DFT results

| Crystal | Symmetry | Functional | Volume [Å³/atom] | lab value |
|---|---|---|---|---|
| monoclinic arsenic telluride | - | r²SCAN+D3(BJ) | 29.0 | volume = 28.35 Å³/atom (300 K, diffraction) |
| Y2IrNi | P21/m | r²SCAN | 20.8 | - |